First-principles data

crystal & space group & case & theory & result & experimental value \\
\hline
ordered Zr0.25Ti0.75Si0.75Ge0.25 & Pm & - & r2SCAN meta-GGA & electronic DOS in a window of about ±0.2 eV centered on the Fermi energy 0.273 states/eV per atom & - \\
Fe2AlB2 & Cmmm & +0.5% biaxial strain in the (100) plane & DFT (PBE) & electronic DOS in a window of about ±0.2 eV centered on the Fermi energy 0.380 states/eV per atom; near-EF spin polarization -5.94 %; max. atomic spin moment ms 1.375 μB; strain energy 0.508 meV per atom; mean in-plane normal stress in the tension-positive convention 1.947 GPa & unstrained Fe2AlB2 (orthorhombic Fe2AlB2 type, Cmmm): ordered moment 1.4 μB (for Fe, neutron powder diffraction) \\